Simulation summary

PET-OMat-S (machine-learned potential) gives MnFePd3Co3 in P2/m, monoclinic (+4.5% biaxial strain in the (010) plane) a cell volume per atom of 13.4 Å³/atom.
MACE-MPA-0 (machine-learned potential) predicts that Si3As4 in Fd-3m has a cell volume per atom of 20.5 Å³/atom.
DFT-r2SCAN gives GeBi2S2Te2 in I-4m2 a cell volume per atom of 29.9 Å³/atom.
DFT-PBEsol predicts that δ′-NbN in P63/mmc has a cell volume per atom of 10.6 Å³/atom. Experiment gives it a volume of 10.55 Å³/atom (diffraction).